Task: estimate the r²SCAN+SOC result for Ca5Cd4Sn in P4/mmm, no. 123 (fixed Ca5In4Sn cell).
Answer: theoretical band gap 0.00 eV

Q: What does PBEsol give for Mg2CdGe4O7 in R3m, no. 160?
A: The theoretical band gap is 0.00 eV.

Task: estimate the N12 result for Mg3SiO in Imma, no. 74.
Answer: theoretical band gap 0.00 eV

Task: estimate the r²SCAN+rVV10 result for HfMnCoSn in F-43m.
Answer: energy of formation -0.16 eV per atom

Task: estimate the PET-MAD-S 1.6 (machine-learned potential) result for NbPt3S4Se4 in P-6m2 (remark: doubtful: it includes the strain energy of another functional's geometry).
Answer: energy of formation -0.16 eV per atom

Task: estimate the HSE06 result for Nb2TaW6 in C2/m, no. 12.
Answer: volume 16.4 Å³ per atom

Q: What does r²SCAN give for Zr4PSe5 in C2/m, no. 12 ((001)-plane biaxial strain: +1.6%)?
A: The longest distance from Se to its first shell of neighbours is 2.832 Å and the strain normal to the (001) plane is -0.934 %.

Q: What does MACE-MPA-0+D3(BJ) (machine-learned potential) give for C4H9N7 in P21/m, no. 11 (2 GPa) (remark: doubtful: it relaxed to a cell whose proportions differ from the given one's by over 8%)?
A: The volume is 9.1 Å³ per atom.
Experimentally, C4H9N7 (P21/m) at ambient pressure has a volume of 9.42 Å³/atom (273 K, diffraction).

Task: estimate the PBEsol+DMFT result for CoNi4 in I4/m, no. 87 (applied [110]–[001] shear of +3%).
Answer: largest lasting moment of a d shell in the paramagnet 1.261 μB, largest instantaneous moment of a d shell 1.744 μB and mass enhancement of the quasiparticles 2.586

Q: What does HSE06 give for Pb2Zn2STe3 in R3m, no. 160?
A: The theoretical smallest direct gap is 1.499 eV.

Q: What does PBEsol give for Si3Ge7 in I-4m2, no. 119 (remark: doubtful: the gap is so narrow that the bands may be inverted)?
A: The hole mass (harmonic mean over directions) is 0.106 m_e.

Task: estimate the HSE06 result for InBiSe2 in R3m.
Answer: mean electron mass 0.24 electron masses